{"formula": "rutile SnO2", "sg": "P42/mnm", "xc": "r²SCAN+SOC", "calculated smallest direct gap [eV]": 1.858, "lab value": "band gap 3.8 eV (rutile, powder, UV-vis-NIR diffuse reflectance)"}
{"formula": "AlPdMg2", "sg": "P6_3/mmc", "case": "(0001) surface plane, 12.9 Å film", "xc": "r²SCAN+SOC", "work function [eV]": 3.10}
{"formula": "ScYSe2", "sg": "P-3m1", "case": "(10-10) surface plane, 9.9 Å film", "xc": "DFT-LDA", "remark": "doubtful: it includes the strain energy of another functional's geometry", "surface energy [J/m2]": 0.95}
{"formula": "zircon-type VDyO4", "xc": "SevenNet-0 (machine-learned potential)", "volume [Å³/atom]": 13.8, "lab value": "volume 13.42 Å³/atom (diffraction)"}
{"formula": "Cu4CaP2", "sg": "P4_2/mnm", "case": "(001) surface plane, 3.7 Å film", "xc": "hybrid DFT (HSE06)", "calculated band gap [eV]": 1.11}
{"formula": "CuNiScMg", "sg": "F-43m", "case": "Sc-site Hf, 1 in 8", "xc": "DFT (r2SCAN)", "substitution energy [eV]": 0.04}
{"formula": "ZnCo2Sc3", "sg": "P4/mmm", "xc": "DFT (r2SCAN)", "lattice constant a [Å]": 3.116, "lattice constant c [Å]": 9.974, "density [g/cm³]": 5.456, "mean distance to the nearest neighbour [Å]": 2.721, "shortest distance between two atoms [Å]": 2.679}
{"formula": "OsPbO3", "sg": "I4_1/amd", "case": "neutral Pb vacancy, 40-atom cell", "xc": "hybrid DFT (HSE06)", "density of states within about 0.4 eV of the Fermi level [states/eV per atom]": 0.435}
{"formula": "NbSe2IBr", "sg": "P-1", "case": "two-dimensional crystal, 1 layer", "xc": "HSE12s", "mean electron effective mass [m_e]": 0.81}
{"formula": "GaFrS2", "sg": "C2/c", "xc": "TASK", "remark": "doubtful", "mean electron effective mass [m_e]": 0.95}
{"formula": "Co3IrRu3Ta", "sg": "P-4m2", "case": "neutral Ta antisite on the Co site (next to 2 Co, 2 Ir, 6 Ru and 2 Ta), 32-atom cell, from the pure elements", "xc": "r²SCAN+rVV10", "formation energy [eV]": -0.57}
{"formula": "orthorhombic CaVO3", "sg": "Pnma", "case": "Cl substituting for O (5-fold site), 4.17% Cl", "xc": "DFT (PBEsol)", "remark": "doubtful: the cell isn't fully relaxed", "density of states within about 0.4 eV of the Fermi level [states/eV per atom]": 0.391, "spin polarisation near the Fermi level [%]": -2.51, "net spin moment of the cell [μB]": 0.468, "largest spin moment on one atom [μB]": 0.486}
{"formula": "CoBaSO", "sg": "P2_1/m", "case": "S-site As, 1 in 8", "xc": "DFT (PBEsol)", "remark": "doubtful: the moment doesn't fit the electron count, so bands are partly filled on this k-mesh", "net spin moment of the cell [μB]": 0.638, "largest spin moment on one atom [μB]": 1.738}
{"formula": "ZnTiO3", "sg": "P-1", "case": "(001) surface, 10.0 Å film", "xc": "optB86b-vdW", "calculated smallest direct gap [eV]": 3.119, "lab value": "bulk ZnTiO3 (R-3): band gap 3.1 eV"}
{"formula": "CuSiO3", "sg": "Pmma", "case": "Cu-site Te, 1 in 8", "xc": "rVV10", "remark": "not the ground state", "net spin moment of the cell [μB]": 5, "largest spin moment on one atom [μB]": 0.580}
{"formula": "ZnHf2", "sg": "I4/mmm", "case": "Hf-site Zr, 1 in 18", "xc": "DFT (r2SCAN)", "substitution energy [eV]": 0.01}
{"formula": "BiAu", "case": "thin film exposing the (110) face, about 10 Å thick, with Pd for the outermost Au", "xc": "hybrid DFT (HSE06)", "density of states within about 0.2 eV of the Fermi level [states/eV per atom]": 0.572}
{"formula": "Tl2TeCl2Br4", "sg": "C2/m", "case": "Tl-site Cd, 1 in 8", "xc": "DFT (PBEsol)", "substitution energy [eV]": 1.18}
{"formula": "CrV4", "sg": "R-3m", "case": "neutral Cr vacancy, 35-atom cell, V-rich", "xc": "DFT (PBEsol)", "formation energy [eV]": 2.70}
{"formula": "CuPtBa", "sg": "P-6m2", "case": "Pt-site Ni, 1 in 8", "xc": "hybrid DFT (HSE06)", "density of states within about 0.4 eV of the Fermi level [states/eV per atom]": 0.306}
{"formula": "NiBi2", "sg": "Pa-3", "xc": "MGGAC", "density of states within about 0.4 eV of the Fermi level [states/eV per atom]": 0.440}
{"formula": "Ni2PtCo3Fe6", "sg": "P4/mmm", "xc": "DFT (PBEsol)", "density of states within about 0.4 eV of the Fermi level [states/eV per atom]": 0.998, "spin polarisation near the Fermi level [%]": -52.96, "shear modulus (Hill average) [GPa]": 75.06, "Young's modulus (Hill average) [GPa]": 201.4, "elastic constant C11 [GPa]": 308.0, "elastic constant C12 [GPa]": 113.4}
{"formula": "SnGe3Si6", "sg": "Cm", "case": "neutral Si vacancy (site 5 of 6), 30-atom cell, from the pure elements", "xc": "DFT (PBEsol)", "remark": "doubtful", "formation energy [eV]": 1.75}
{"formula": "PdHfSb", "sg": "Pnma", "case": "(010) surface plane, 4.4 Å film", "xc": "DFT (PBEsol)", "density of states within about 0.2 eV of the Fermi level [states/eV per atom]": 0.800}
{"formula": "Y4NbN5", "sg": "I4", "case": "(110) surface, 5.3 Å film", "xc": "DFT (PBEsol)", "work function [eV]": 2.48}
{"formula": "Sn3O4", "sg": "P2_1/c", "xc": "M06-HF", "calculated band gap [eV]": 7.99, "lab value": "Sn3O4 (P21/c): band gap 2.61 eV (nanostructure, diffuse reflectance)"}
{"formula": "cubic Cu3N", "case": "Cu-site Pt, 1 in 24", "xc": "DFT-LDA", "calculated gap between filled and empty levels [eV]": 0.000}
{"formula": "SnCu2Pd2", "sg": "C2/m", "case": "(110) surface plane, 10.1 Å film", "xc": "DFT (PBEsol)", "work function [eV]": 4.49}
{"formula": "NiAs-type SnPt", "sg": "P6_3/mmc", "case": "Sn-site Ge, 12.5% Ge", "xc": "DFT (r2SCAN)", "density of states within about 0.4 eV of the Fermi level [states/eV per atom]": 0.363}
{"formula": "NiRu2", "sg": "Cmcm", "case": "Ni-site Au, 1 in 12", "xc": "SevenNet-l3i5 (machine-learned potential)", "substitution energy [eV]": 0.99}
{"formula": "MoWTa2N4", "sg": "P2/m", "case": "neutral Mo vacancy, 32-atom cell", "xc": "DFT (r2SCAN)", "mean outward shift of the defect site's first shell of neighbours [Å]": 0.022, "largest shift of a host atom [Å]": 0.123}
{"formula": "Pt2YBa", "sg": "P4/mmm", "case": "(110) surface plane, 5.0 Å film", "xc": "MS-PBEl", "work function [eV]": 2.35}